Q: What does a fit to the RPA's screening (on r2SCAN's bands) give for ordered CdTe0.8S0.2 (P3m1, #156)?
A: The inverse range of the dielectric screening is 1.14 Å⁻¹.

Q: What does HSE06 give for BaSrZnWO6 (F-43m, #216)?
A: The theoretical Eg^dir is 4.58 eV.
Experimentally, BaSrZnWO6 (Fm-3m) has a band gap of 3.5 eV (powder, 295 K, diffuse reflectance).